the magnesium zinc oxide MgZnO<sub>2</sub> in Pmn2<sub>1</sub>, no. 31 (pressurized to 10 GPa) was studied in AM05, where its V/N equals 11.2 Å³/atom. Within GW (G0W0 from PBE), LiOH in P4/nmm (-1.6% uniaxial strain along [110]) is found to have a calculated E<sub>gap</sub> of 7.47 eV. zinc-blende BP in F-43m was studied in WC, where its compression modulus equals 170 GPa. Measurements on it find a bulk modulus of 173 GPa (zinc blende, elastic measurements). Within rVV10, intermetallic TiMo in Cmmm, no. 65 (pressurized to 8 GPa) is found to have an electronic DOS g(E<sub>F</sub>) of 1.128 states/eV per atom and a mean Fermi speed of 4.618 10⁵ m/s.